Computed values

At the r²SCAN level, ordered Mg0.2Hg0.6Zn0.2Te [R3m, No. 160] (pressurized to 1.5 GPa) shows a lattice parameter a of 4.512 Å, a c of 55.53 Å, a theoretical density of 6.766 g/cc, a mean distance to the closest neighbouring atom of 2.748 Å, a shortest Zn–neighbor distance in the first coordination shell of 2.639 Å and a longest Zn bond length in the first coordination shell of 2.710 Å.

According to M05-2X, InNbO3 [P4mm, No. 99] has a calculated min. direct gap of 4.650 eV.

According to GFN1-xTB (tight binding), ZrMoS4 [Pm, No. 6] (+1.5% (001) biaxial strain) (remark: doubtful: it relaxed to a cell whose proportions differ from the given one's by over 8%) has a total energy per atom referenced to zero strain of 4.537 meV/atom and an average in-plane normal stress (+ tensile, − compressive) of 2.403 GPa.

According to HSE, Sc2HfC2 [Immm] has a mean atomic volume of 15.3 Å³ per atom.

According to GGA-PBEsol, ordered HgS0.75Te0.25 [R3m, No. 160] (in the Cd4S3Te lattice) has a min. optical phonon freq. at Γ (imag. as negative) of 12.23 cm⁻¹.

According to LDA, B1 AlN (-1% (111) biaxial strain) has a calculated min. direct gap of 6.085 eV. In experiments on AlN (F-43m), the smallest direct gap is 5.93 eV (film, spectroscopic ellipsometry).

According to GGA-PBEsol, MnFeB2 [Amm2] has a density of electronic states g(E) within roughly 0.2 eV on either side of the Fermi level of 0.561 states/eV per atom, an average v_F of 2.919 10⁵ m/s, a spin polarization near E_F of -30.18 %, a Hill-averaged shear modulus G_H of 182.0 GPa, a polycrystalline Young's modulus (Hill) of 452.1 GPa and a largest local magnetic moment (spin contribution) of 1.594 μB.

According to EAM (force field), WAuNi2 [I-4m2, No. 119] has a min. optical phonon freq. at Γ (imag. as negative) of 98.06 cm⁻¹.

According to rVV10, C6N4 [P2_1/c, No. 14] (pressurized to 1 GPa) (remark: without LO-TO splitting) has a highest-frequency Γ mode without LO–TO splitting of 2258 cm⁻¹.

At the r²SCAN level, Bi3SbSi2O10 [P1, No. 1] (remark: doubtful: the cell is unstable against strain in DFT) shows a bulk elastic modulus of 65 GPa.

According to MACE-MPA-0 (machine-learned potential), Gd3TiO [P-4m2, No. 115] has a Hill-averaged shear modulus G_H of 35.89 GPa, a polycrystalline Young's modulus (Hill) of 92.22 GPa, a frequency of the highest optical mode at Γ in the computed cell of 380.6 cm⁻¹, an isotropic Poisson ratio (VRH) of 0.285, a longitudinal acoustic velocity (polycrystalline average) of 3.890 km/s and a polycrystalline transverse sound velocity of 2.134 km/s.

According to TM, ordered Hf0.5Zr0.5Pd2 [F-43m, No. 216] has a mean atomic volume of 16.9 Å³ per atom.

According to PET-MAD-S 1.6 (machine-learned potential), AgBTe2 [C2/m, No. 12] has a min. optical phonon freq. at Γ (imag. as negative) of 51.51 cm⁻¹.

At the GGA-PBEsol level, BaCa2S3 [Immm, No. 71] shows a bulk elastic modulus of 54 GPa.

According to r²SCAN, ordered In0.8Ga0.2As0.8Sb0.2 [I-4m2, No. 119] (biaxially strained by +1.5% in the (001) plane, cell otherwise fixed) has a total energy per atom referenced to zero strain of 4.801 meV/atom and an average in-plane normal stress (+ tensile, − compressive) of 1.737 GPa.

At the SevenNet-l3i5 (machine-learned potential) level, Na3PTe4 [I-43m] (remark: without LO-TO splitting) shows a highest-frequency Γ mode without LO–TO splitting of 324 cm⁻¹.

According to LDA, Mg2ZnO3 [Immm, No. 71] (+1.2% [010]/[100] shear strain) has a calculated E_g of 3.10 eV.

According to r²SCAN, SbPO4 [Cmcm, No. 63] has a mean atomic volume of 13.9 Å³ per atom.

At the GGA-PBEsol level, rhombohedral Al4C3 [R-3m] (+2% biaxial strain in the (10-10) plane) shows a min. optical phonon freq. at Γ (imag. as negative) of 165.6 cm⁻¹, a direction-averaged lattice contribution to the thermal conductivity at room temperature of 20.10 W/m·K, a lattice thermal conductivity κ_⊥ (normal to c) at room temperature of 20.91 W/m·K, a κ_ph ∥ c at room temperature of 18.48 W/m·K and an isotropic average of the lattice thermal conductivity tensor at room temperature in the absence of isotopic disorder of 20.14 W/m·K.

At the HSE level, YCo3B2 [P6/mmm] shows a calculated E_g of 0.00 eV. In experiments on it, the band gap is 0 eV (a metal, no gap).

According to HSE, TlInSeCl6 [I-4, No. 82] (-1.6% strain applied along the [001] axis) has a calculated min. direct gap of 3.137 eV.

According to AM05, MnGa2Al6 [P-62m, No. 189] has a ΔE_f of -0.08 eV atom⁻¹.

At the GGA-PBEsol level, V3NbN4 [Pmm2, No. 25] shows a calculated E_g of 0.00 eV.

At the LDA level, ordered Mg0.25Cd0.5Zn0.25Se [R3m, No. 160] (remark: doubtful: it includes the strain energy of another functional's geometry) shows a ΔE_f of -0.70 eV atom⁻¹.

At the GGA-PBEsol level, ordered CdS0.25Te0.75 [P3m1, No. 156] shows a mean atomic volume of 31.7 Å³ per atom.

At the r²SCAN level, Cs5CuO2Te [P4/mmm, No. 123] (pressurized to 1 GPa) shows a lattice parameter a of 5.873 Å, a c of 9.423 Å, a theoretical density of 4.535 g/cc, a mean distance to the closest neighbouring atom of 2.668 Å, a shortest Cs–neighbor distance in the first coordination shell of 2.931 Å and a longest Cs bond length in the first coordination shell of 2.957 Å.

At the r²SCAN level, GaAlS2Se [Cm, No. 8] (remark: doubtful) shows an electron effective mass of 0.27 m₀.

At the rSCAN level, Ni2Ga2Al [P-3m1] shows a density of electronic states g(E) within roughly 0.2 eV on either side of the Fermi level of 0.244 states/eV per atom.

According to r²SCAN, Cs2SnF6 [P-3m1, No. 164] has a theoretical density of 4.777 g/cc, a mean distance to the closest neighbouring atom of 2.234 Å, a lattice parameter a of 6.326 Å and a c of 5.000 Å.

According to r²SCAN, ZrAuZn2 [P4/mmm] has a density of electronic states g(E) within roughly 0.2 eV on either side of the Fermi level of 0.733 states/eV per atom, an average v_F of 4.840 10⁵ m/s, a Drude ħω_p (rms average over x, y and z) of 5.856 eV, a bare in-plane plasma frequency ω_p,ab of 6.483 eV, a free-carrier plasma energy in the c direction of 4.337 eV and a ρ × λ (directional average) of 8.705 10⁻¹⁶ Ω m².

According to LC-ωPBE, ordered In0.75Ga0.25As [P-4m2, No. 115] (biaxially strained by +1.5% in the (110) plane, cell otherwise fixed) has a total energy per atom referenced to zero strain of 6.212 meV/atom and an average in-plane normal stress (+ tensile, − compressive) of 2.523 GPa.

According to r2SCAN+rVV10, TeSbI [P3m1] has a ΔE_f of -0.39 eV atom⁻¹. Measurements on TeSbI (C2/m) find a formation enthalpy of -55.9 kJ/mol (at 298 K, by electromotive force measurements).